Simulation summary

r2SCAN gives the (100) surface plane of VNbO4 [Imm2] (7.9 Å film) a total magnetic moment per atom of 0.33 μ_B/atom. PBE predicts that the (11-20) surface plane of Li2SbNbO6 [R-3] (5.2 Å film) has an ionization potential (IP) of 6.58 eV. PBE+D3(BJ) predicts that MoReS2Se2 [P21/m] has a unit-cell parameter a of 5.536 Å, a b-axis lattice constant of 3.171 Å, a lattice constant c of 12.54 Å, a density of 7.606 g/cm³, a mean nearest-neighbor separation of 2.427 Å and a lattice angle β of the conventional cell of 90.50 deg. PBE gives the (110) surface plane of LiCa2Mg [Fm-3m] (5.6 Å film) a D(E) averaged from about 0.2 eV below to about 0.2 eV above E_F of 1.161 states/eV per atom. SevenNet-0 (machine-learned potential) gives HfNb2Zr2N5 [Cm] an average volume per atom of 11.8 Å³/atom. HSEsol predicts that the (0001) surface of ilmenite-type MgGeO3 [R-3] (4.6 Å film) has a calculated smallest direct gap of 4.929 eV. As measured, bulk MgGeO3 (Pbca) has an optical gap of 5.68 eV (polycrystal, 295 K, diffuse reflectance). PBE+D3(BJ) gives MgZnCl4 [C2/m] a heat of formation of -1.59 eV atom⁻¹. PET-MAD-S 1.6 (machine-learned potential) predicts that a neutral carbon-site vacancy (next to 3 Si and 1 Sn) in Sn2Si3C4Ge [P3m1] (40-atom cell, from the pure elements) has a ΔE_f of 1.94 eV. HSE06@PBE gives the (111) surface of diamond cubic Si [Fd-3m] (15.7 Å film, hydrogen-capped) a calculated electronic band gap of 1.47 eV. When bulk Si (Fd-3m) is measured, the band gap is 1.1 eV (bulk). PBEsol predicts that F substituting for O (site 2 of 2) in NaLiNb2O6 [R3] (16.7% F) has a unit-cell parameter a of 5.250 Å, a lattice constant c of 15.07 Å, a mean dopant–nearest-neighbour distance of 2.144 Å and a volume change per atom of 1.643 %. PBE predicts that the (100) surface of YAl3N4 [C2/m] (19.8 Å film) has a surface energy per unit area of 1.90 J/m². PBE+D3 predicts that a neutral interstitial hydrogen atom in SnSiO4 [C2221] (24-atom cell) has a total magnetic moment per cell of 1 μB and a maximum site-projected spin moment of 0.258 μB.